Computed values

According to r2SCANh, CaLa$_{2}$ZrO$_{6}$ [P2$_{1}$/c] has a volume of 14.5 Å³/atom.
According to r2SCAN+rVV10, K$_{2}$Te [Fm-3m] has a shear modulus of 7 GPa and a Young's modulus of 18.2 GPa.
At the r2SCAN+D4 level, (N$_{3}$S$_{4}$)(Br$_{3}$) [P2$_{1}$/m] shows a net magnetic moment of 0.00 μB/atom.
According to r2SCAN+rVV10, RbAg$_{4}$As$_{2}$ [P6$_{3}$/mmc] has a net magnetic moment of 0.00 μB/atom.
According to HSE, Tl2PbF6 [P-3m1] has a volume of 18.6 Å³/atom.
At the r²SCAN level, CaBe2Ge2-type SrPd$_{2}$Sb$_{2}$ shows a net magnetic moment of 0.00 μB/atom.
At the r2SCAN+rVV10 level, KAgIn$_{2}$Te$_{4}$ [I-4] shows a net magnetic moment of 0.00 μB/atom.
According to r²SCAN, TiTe$_{2}$ [P4$_{2}$/mnm] has a formation energy of -0.69 eV/atom. In the lab, TiTe2 (P-3m1) shows a formation enthalpy of -50.9 kcal/mol.
According to r2SCAN+U+rVV10, Bi$_{3}$Mn$_{4}$O$_{12}$(NO$_{3}$) [P312] has a formation energy of -1.53 eV/atom.
At the r²SCAN level, Rb$_{4}$PdC$_{16}$Cl$_{6}$ [Cm] shows a formation energy of -0.72 eV/atom.
At the r²SCAN level, IrSbAs [P2$_{1}$/c] shows a formation energy of -0.42 eV/atom.
According to GGA-PBEsol, behierite (TaBO$_{4}$) has a formation energy of -2.79 eV/atom.
According to r²SCAN, LiCoCrO$_{4}$ [P4$_{1}$22] has a formation energy of -1.91 eV/atom.
At the r²SCAN level, LiF shows a bulk modulus of 78 GPa. As measured, it has a bulk modulus of 66.5 GPa (powder, equation-of-state fit, energy-dispersive X-ray diffraction).
At the r2SCAN+rVV10 level, HfSn$_{2}$OF$_{6}$ [P-1] shows a net magnetic moment of 0.00 μB/atom.
At the r2SCAN0 level, Rb2ZrF6 [Fm-3m] shows a net magnetic moment of 0.00 μB/atom.
According to r2SCAN+rVV10, BaMn$_{2}$As$_{2}$ [I4/mmm] has a largest atomic moment of 3.90 μB, a magnetisation of 0.00 T and a lead of parallel spins over the best other order of -451 meV per magnetic atom. In the lab, it shows an ordered moment of 3.88 μB (tetragonal ThCr2Si2-type, for Mn, 10 K, neutron powder diffraction).
According to r²SCAN, Ag$_{2}$ZnZr$_{2}$F$_{14}$ [C2/m] has an electronic permittivity by r2SCAN of 3.32.
According to HSEsol, CsCdBr$_{3}$ [Pnma] has a net magnetic moment of 0.00 μB/atom.
At the G0W0 with the Bethe-Salpeter equation (from r2SCAN) level, BaMgS2 [Cmcm] shows an energy of the lowest direct exciton by G0W0 and the Bethe-Salpeter equation of 3.94 eV and a theoretical binding energy of the exciton that the optical gap counts of 0.28 eV.
According to r²SCAN, LuZnSi [P63/mmc] has a density of 8.13 g/cm³, an energy above competing phases of -40 meV/atom, a cohesive energy of 4.12 eV/atom and a states at Fermi level of 0.24 per eV per atom.
At the GGA-PBE level, SrAg4Sb2 [R-3m] shows a volume of 23.9 Å³/atom. Measurements on it find a volume of 23.19 Å³/atom (295 K, diffraction).
At the r2SCAN+rVV10 level, NiTcCl$_{6}$ [Fm-3m] shows a net magnetic moment of 0.62 μB/atom.
At the r2SCAN+rVV10 level, cubic Li$_{3}$Bi [Fm-3m] shows a theoretical band gap of 0.74 eV. When Li3Bi (Fm-3m) is measured, the band gap is 0.7 eV (thermal gap).
According to r2SCAN+U, by a search for non-collinear orders, CuMnF$_{4}$ [Pc] has a net moment with spins free to turn of 4.00 μB per formula unit.
At the r2SCANh level, Na$_{2}$PdH$_{4}$ [P4/mmm] shows a net magnetic moment of 0.00 μB/atom.
According to r²SCAN, Rb$_{2}$LiGaF$_{6}$ [P-6m2] has a net magnetic moment of 0.00 μB/atom.
According to GGA-PBE, SrTiTeO6 [P312] has a net magnetic moment of 0.00 μB/atom.
According to GGA-PBE, WOs8Pd [Amm2] has a volume of 14.5 Å³/atom.
At the r2SCAN+D4 level, AuPTe [P2$_{1}$2$_{1}$2$_{1}$] shows a formation energy of 0.02 eV/atom.
According to r²SCAN, Ni$_{4}$GaAs [Pmn2$_{1}$] (no spin) has a formation energy of -0.26 eV/atom.
At the r²SCAN level, Na$_{2}$Fe(SO$_{4}$)$_{2}$·2H$_{2}$O [P-1] shows a formation energy of -1.53 eV/atom.